DFT results

Task: estimate the PET-MAD-S 1.6 (machine-learned potential) result for hexagonal BeSiN₂ [#187].
Answer: average volume per atom 9.6 A^3/atom
Measurements on BeSiN2 (Pna21) find a volume of 8.36 Å³/atom (diffraction).

Task: estimate the GW (G0W0@PBE) result for rhombohedral cesium bismuth fluoride CsBiF₄ [#166].
Answer: calculated energy band gap 7.08 eV

Q: What does PET-OMAD-S (machine-learned potential) give for trigonal Ga₃P₂Sb [#156]?
A: The elastic stiffness c44 is 32.84 GPa, the Poisson's ratio ν_H in the Hill approximation is 0.272, the calculated Vickers hardness (empirical relation) is 5.367 GPa, the longitudinal acoustic velocity (polycrystalline average) is 4.861 km s⁻¹, the aggregate shear-wave velocity V_S is 2.722 km s⁻¹ and the θ_D from the mean sound velocity is 318.7 K.

Task: estimate the GGA-PBEsol result for monoclinic titanium iridium cobalt silicide TiIrCo₂Si₄ [#6] (P = 16 GPa).
Answer: a 4.985 angstrom, unit cell dimension b 3.615 angstrom, unit-cell parameter c 5.575 angstrom, theoretical density 8.460 g/cm³, mean nearest-neighbor separation 2.363 angstrom and shortest bond length from Ti to its first coordination sphere 2.440 angstrom

Task: estimate the revPBE+D3(BJ) result for Sb3Ga4As7 [R3m] (remark: doubtful: the cells may differ in a second way, such as a distortion that only some of them made, so their differences needn't come from the stated change).
Answer: calculated energy band gap 0.00 eV

Q: What does GGA-PBE give for L12 MnPd3 [Pm-3m]?
A: The density of states N(E) averaged over approximately E_F ± 0.2 eV is 0.958 states/eV per atom, the spin polarization P close to the Fermi level is -14.95 %, the modulus of rigidity (Hill average) is 58.59 GPa, the Hill Young's modulus E_H is 155.8 GPa, the elastic stiffness c11 is 197.0 GPa and the elastic stiffness c12 is 129.7 GPa.

Q: What does GGA-PBEsol give for monoclinic FePdOSe [#6]?
A: The density of states N(E) averaged over approximately E_F ± 0.4 eV is 0.812 states/eV per atom.

Task: estimate the DFT-LDA result for monoclinic InGaO₃ (remark: doubtful).
Answer: hole effective mass m_h* harmonically averaged over directions 5.234 mₑ

Task: estimate the GGA-PBEsol result for SnWO5 [Pm] (+1.6% biaxial strain in the (001) plane, other dimensions held).
Answer: mean nearest-neighbor separation 1.900 angstrom, shortest bond length from O to its first coordination sphere 1.798 angstrom and longest O bond length in the first coordination shell 2.198 angstrom

Task: estimate the HSE result for a sheet of CrPSe4 (+1.5% biaxial strain in its plane).
Answer: calculated energy band gap 1.20 eV

Q: What does GGA-PBE give for galena (PbS) [Fm-3m]?
A: The average volume per atom is 27.1 A^3/atom.
In the lab, it shows a volume of 25.86 Å³/atom (120 K, diffraction).

Q: What does r²SCAN give for orthorhombic Ni-Pd-In compound Ni₂PdIn₃ [#65] (P = 12 GPa)?
A: The average volume per atom is 16.7 A^3/atom.

Task: estimate the MS2 result for L10 CoPt [#123].
Answer: density of states N(E) averaged over approximately E_F ± 0.2 eV 0.716 states/eV per atom, mean carrier speed at the Fermi energy 5.096 10⁵ m/s, spin polarization P close to the Fermi level -44.13 % and maximum atom-resolved spin moment 1.956 μ_B
Experimentally, it has an ordered moment of 1.7 μB (for Co, on a powder).

Task: estimate the Stillinger-Weber (force field) result for monoclinic ordered ZnS₀.₇₅Se₀.₂₅ [#6] (-0.75% [001] uniaxial strain).
Answer: average volume per atom 20.7 A^3/atom

Q: What does GGA-PBE give for Ag2CuSn [Pmm2] (at 5 GPa)?
A: The average volume per atom is 17.0 A^3/atom.

Task: estimate the MACE-MPA-0 (machine-learned potential) result for NdTiO2S [P4/mmm] (remark: without LO-TO splitting).
Answer: maximum zone-center phonon frequency (no LO-TO splitting) 367 cm-1

Q: What does DFT-LDA give for monoclinic ordered Ga₀.₇₅Al₀.₂₅N [#6] (Pm chemical order, 33% hetero-pairs) (remark: doubtful: it includes the strain energy of another functional's geometry)?
A: The ΔE_f is -1.02 eV per atom.

Task: estimate the r²SCAN result for monoclinic scandium lutetium aluminum oxide ScLuAl₂O₆ [#14] (P = 9 GPa).
Answer: longest Al bond length in the first coordination shell 1.879 angstrom and relative volume change -6.120 %

Task: estimate the MACE-MPA-0+D3(BJ) (machine-learned potential) result for SnSiO4 [C2].
Answer: ΔE_f -2.22 eV per atom

Task: estimate the HSEsol result for GeCSe4 [C2/m] (at 6 GPa).
Answer: calculated energy band gap 0.00 eV

Q: What does PET-MAD-S 1.6 (machine-learned potential) give for tetragonal ordered Cd₀.₅Zn₀.₅Te [#115]?
A: The elastic stiffness c44 is 24.95 GPa, the Poisson's ratio ν_H in the Hill approximation is 0.308, the longitudinal acoustic velocity (polycrystalline average) is 3.445 km s⁻¹, the aggregate shear-wave velocity V_S is 1.816 km s⁻¹ and the θ_D from the mean sound velocity is 191.0 K.

Task: estimate the GGA-PBE result for trigonal Cd₄Hg₂STe₅ [#156] (-1% [0001] uniaxial strain).
Answer: mean lateral strain ε_lat 0.289 %

Task: estimate the GGA-PBEsol result for rhombohedral yttrium scandium gallium oxide YScGa₂O₆ [#146].
Answer: theoretical density 5.458 g/cm³, mean nearest-neighbor separation 2.011 angstrom, a 5.268 angstrom, unit-cell parameter c 14.02 angstrom and average distance from the Ga site to its 6 nearest neighbors 2.035 angstrom

Task: estimate the PBE0 result for monoclinic VBrCl [#8] (P = 1 GPa).
Answer: net magnetic moment μ 0.00 μ_B/atom